Calculated properties

Within DFT-LDA, Li₂PdGa in F4̄3m, #216 is found to have a DOS near EF (about ±0.2 eV) of 0.348 states/eV per atom and an average Fermi velocity of 8.770 10⁵ m/s.
Within TPSS, delafossite PtCoO₂ is found to have a calculated bandgap energy of 0.00 eV. When PtCoO2 (R-3m) is measured, the band gap is 0 eV (delafossite 3R, metallic, no gap).
Within GLLB-SC, diamond (carbon) is found to have a calculated Eg^dir of 7.039 eV. Measurements on it find a smallest direct gap of 7.4 eV (diamond, 300 K).
SrZn₂As₂ in P3̄m1, #164 was studied in DFT (PBE), where its c33 equals 98.56 GPa, its c44 equals 24.24 GPa, its isotropic Poisson ratio (VRH) equals 0.253, its vL (polycrystal) equals 4.276 km s⁻¹, its shear sound speed (polycrystalline) equals 2.458 km s⁻¹ and its θD^el equals 286.0 K.
Within DFT (PBE), zinc-blende ZnS in F-43m (-2% biaxial strain in the (001) plane) is found to have an average volume per atom of 19.8 Å3/atom. Measurements on unstrained ZnS (F-43m) find a volume of 19.78 Å³/atom (diffraction).
Within DFT (PBE), YAuSn in P6₃mc, #186 is found to have a DOS near EF (about ±0.2 eV) of 0.146 states/eV per atom.
Within DFT-LDA, ordered AlSb₀.₅P₀.₅ in R3̄m, #166 is found to have a DOS near EF (about ±0.2 eV) of 0.370 states/eV per atom and an average Fermi velocity of 8.696 10⁵ m/s.
alpha-yttrium dicarbide (-1% uniaxial strain along [001]) was studied in r2SCAN meta-GGA (remark: without LO-TO splitting), where its highest-frequency Γ mode without LO–TO splitting equals 1698 cm^-1.
SrZn5 in P6/mmm was studied in PET-OMat-S (machine-learned potential), where its average volume per atom equals 19.1 Å3/atom. Experimentally, SrZn5 (Pnma) has a volume of 19.59 Å³/atom (diffraction).
Within DFT (PBEsol), RuRhAgTi in F4̄3m, #216 is found to have a wavenumber of the lowest-lying optical phonon at the Brillouin zone centre (negative if imaginary) of 136.7 cm^-1.
Within revPBE, Zr₃Si in Pm3̄m, #221 is found to have a formation energy per atom of -0.35 eV per atom. Experiment gives Zr3Si (P42/n) a formation enthalpy of -52 kcal/mol (single crystal, 298.15 K).
beta-cobalt aluminide was studied in DFT (PBE), where its DOS near EF (about ±0.2 eV) equals 0.447 states/eV per atom, its average Fermi velocity equals 3.082 10⁵ m/s, its direction-averaged Drude plasma frequency equals 3.936 eV and its ρ0λ averaged over transport directions equals 17.32 10⁻¹⁶ Ω m².